Simulation summary

Within DSH, ilmenite-type LiTaO3 (space group R-3) is found to have a calculated band gap of 7.54 eV. Experiment gives LiTaO3 (R3c) a band gap of 4.53 eV (powder, diffuse reflectance).
SrCu2P4 (space group I4/mmm) was studied in DFT-HSE06, where its calculated band gap equals 0.00 eV.
La2Pb2S3OCl2 (space group Pm) was studied in DFT-HSE06, where its calculated band gap equals 2.29 eV.
Within optB88-vdW, TiGeO4 (space group I4_1/a) is found to have a calculated band gap of 2.66 eV.
RbAu3Se2 (space group P-3m1) was studied in DFT (LDA), where its calculated band gap equals 1.60 eV.
Within DFT-HSE06, RhIn (space group P63/mmc) (on the lattice of PdIn) is found to have a calculated band gap of 0.00 eV.
Si (space group P2_1/m) was studied in DFT-HSE06, where its calculated band gap equals 0.83 eV. In experiments on Si (Fd-3m), the band gap is 1.17 eV (0 K).
rock-salt AgCl (space group Fm-3m) (-0.8% uniaxial strain along [111]) was studied in PBEsol+D3, where its calculated band gap equals 0.71 eV. In the lab, unstrained AgCl (Fm-3m) shows a band gap of 3.2 eV (indirect).
Ga4Al2As5Sb (space group P3m1) was studied in DFT-HSE06, where its calculated band gap equals 0.72 eV.
Mg3SnTe4 (space group I-42m) was studied in DFT (LDA), where its calculated band gap equals 1.00 eV.
Within DFT-HSE06, Nb4Rh4Sn3Sb (space group P-43m) (under biaxial strain of +1% in the (111) plane) is found to have a calculated band gap of 0.00 eV.
ordered Hg0.25Zn0.75S0.75Se0.25 (space group R3m) was studied in BEEF-vdW, where its calculated band gap equals 0.71 eV.